* mercuric sulfate (space group No. 216): WC E_f -0.8 eV/atom; vs lab value: HgSO4 (Pmn21): formation enthalpy = -707.4 kJ/mol (powder, standard thermochemical table)
* alpha-beryllium sulfate: MACE-MPA-0 (machine-learned potential) E_f -2.0 eV/atom; vs lab value: formation enthalpy = -1197 kJ/mol (298 K)
* K2YTe2F (space group Cmmm): PBE E_f -1.7 eV/atom
* wurtzite boron nitride: MACE-MPA-0 (machine-learned potential) (remark: doubtful: it includes the strain energy of another functional's geometry) E_f -1.2 eV/atom; vs lab value: formation enthalpy = -263.2 kJ/mol (powder, 298.15 K, fluorine bomb calorimetry)
* Ni2PtAl9 (space group No. 123): LDA (remark: doubtful: it includes the strain energy of another functional's geometry) E_f -0.3 eV/atom
* LaPdGa2 (space group Cmmm): PBE+rVV10L (remark: doubtful: it includes the strain energy of another functional's geometry) E_f -0.8 eV/atom
* PtMgO2 (space group No. 166): SCAN (remark: doubtful: it includes the strain energy of another functional's geometry) E_f -1.7 eV/atom
* NbPb2AlO6 (space group No. 107), Amm2 order with 100% unlike pairs: SevenNet-0+D3(BJ) (machine-learned potential) E_f -2.2 eV/atom